DFT results

Formula & Symmetry & Case & experiment & Functional & Volume [Å³/atom] \\
\hline
Au-Mg-Al compound Au6MgAl & Fm-3m & - & - & PET-OMat-S (machine-learned potential) & 18 \\
Cu2ZnSiSe4 & Pmn21 & - & - & PET-OMAD-S (machine-learned potential) & 21 \\
dilithium peroxide (LiO) & C2/m & - & LiO (P63/mmc): volume = 8.37 Å³/atom (diffraction) & WC & 9 \\
Nb-Mo compound Nb4Mo & I4/m & -0.5% equibiaxial strain in (001) & - & DFT-r2SCAN & 17 \\